the (10-11) Rb2Pd(BrO3)6 surface (space group #148) was studied in r²SCAN, where its adsorption energy of H2O calculated with this run's functional equals -0.56 eV. Within r²SCAN+rVV10, without spin-orbit coupling, over all directions, In2TeS5 (space group #1) is found to have an average electron effective mass of 1.00 m_e. Within the study of doping limits (r²SCAN+rVV10, against HSE06's band edges), defect chalcopyrite cadmium indium telluride (space group #82) is found to have an n-type doping limit below the conduction band minimum of 0.22 eV and a p-type doping limit above the VBM of 0.47 eV. Within r²SCAN, EuAl12O19 (space group P63mc) is found to have a shear modulus of elasticity of 125 GPa and a modulus of elasticity of 312 GPa. CuIn3Sb2Te2 (space group P-4m2) was studied in r²SCAN, where its compression modulus equals 46 GPa. Within B3LYP, beta-manganese dioxide is found to have a magnetization M of 0.0 μB/atom. Bi4O7 (space group #2) was studied in HSE, where its theoretical minimum vertical gap between the valence and conduction bands equals 2.29 eV and its theoretical band-gap energy (incl. SOC) equals 2.13 eV. When Bi4O7 (P-1) is measured, the band gap is 1.82 eV (powder, UV-vis diffuse reflectance). Within r²SCAN, the (111) surface of Cu2ZnSiTeS3 (space group Cm) is found to have a surface energy σ of 0.5 J/m². In7AlAs8 (space group F-43m) was studied in HSE06+D3, where its theoretical band-gap energy (incl. SOC) equals 0.75 eV, its ρ equals 5.58 g/cm3 and its signed distance to the hull of all other phases (positive above) equals 9 meV atom⁻¹. Within r²SCAN+U, Sr16V7WO32 (space group #2) is found to have a compression modulus of 138 GPa. BaNiSi2 (space group #63) was studied in r²SCAN, where its ΔEf equals -0.6 eV per atom. Sc5SbTe5 (space group C2/m) was studied in r²SCAN, where its ΔEf equals -1.4 eV per atom. Within r²SCAN, LiLaTl (space group #187) is found to have a shear modulus of elasticity of 18 GPa and a modulus of elasticity of 48 GPa. Within HSE, LuAM (LuAM) is found to have a ΔEf of -3.5 eV per atom. Li3Zn2SbO6 (space group #12) was studied in r²SCAN, where its compression modulus equals 115 GPa. Within r²SCAN, the (106) CuCdAlTe3 surface (space group #122) is found to have a surface energy σ of 0.4 J/m². Cr4Ni15Ga (space group #87) was studied in r²SCAN, where its compression modulus equals 191 GPa. Be2GeSiP4 (space group #82) was studied in r²SCANh, where its theoretical band gap equals 1.6 eV. Ca2InN (space group #63) was studied in r²SCAN, where its ΔEf equals -0.8 eV per atom. The (10-10) surface of Zr2TlN (space group P63/mmc) was studied in r²SCAN, where its surface energy σ equals 1.4 J/m². Within GGA-PBEsol, NaNiAsO4 (space group #148) is found to have a ρ of 3.95 g/cm3 and a signed distance to the hull of all other phases (positive above) of 74 meV atom⁻¹. the (010) CsTbZnSe3 surface (space group #63) was studied in r²SCAN (remark: 4f levels left out), where its ionization potential equals 3.0 eV. Within r²SCAN, the (101) Ta2NbPd3 surface (space group #51) is found to have a WF of 4.4 eV. Within r²SCAN, Ca3La4O9 (space group #9) is found to have a ΔEf of -3.4 eV per atom. Within r²SCAN, Co3Be5 (space group #229) (slab: large) is found to have an energy of oxygen adsorption with the regularized-restored SCAN (r²SCAN) functional of -1.727 eV. Within a search for surface states (r²SCAN), RuPS (space group #14) (face: (0 1 0)) is found to have a theoretical energy range of the band gap covered by surface states of 0.39 eV, a theoretical extension of filled surface states into the gap from the valence band edge of 0.39 eV and a theoretical in-gap extent of unoccupied surface states below the bulk CBM of 0.00 eV. the (110) AgMg2InTe4 surface (space group #121) was studied in r²SCAN+rVV10, where its electron affinity (semilocal DFT) equals 4.06 eV and its ionization potential (semilocal DFT) equals 5.71 eV. Within r²SCAN, the (20-1) ScSe2 surface (space group #12) is found to have an ionization potential of 5.5 eV. Within r²SCAN, with a core hole, BiZrO4 (space group #2) (element: Bi) is found to have a mean Bi 4f7/2 BE (with core hole) of 157.11 eV and a largest Bi 4f7/2 core-level shift between any two sites of 0.16 eV. Within r²SCAN+U, at the ground state's structure, Na2GdCl5 (space group #62) is found to have an estimated EC − E_5d(Ce³⁺) of 0.78 eV. A N(i) center in Sr3CaO4 (space group #221) was studied in the study of a defect (r²SCAN, against HSE06's band edges), where its ΔEf of the defect at midgap under optimal growth conditions for its formation equals 3.98 eV and its ΔEf of the interstitial (EF at mid-gap, μ of the pure element) equals 2.95 eV. Ba3Mn2RuO9 (space group #166) was studied in HSE, where its theoretical minimum vertical gap between the valence and conduction bands equals 1.39 eV and its theoretical band-gap energy (incl. SOC) equals 1.36 eV.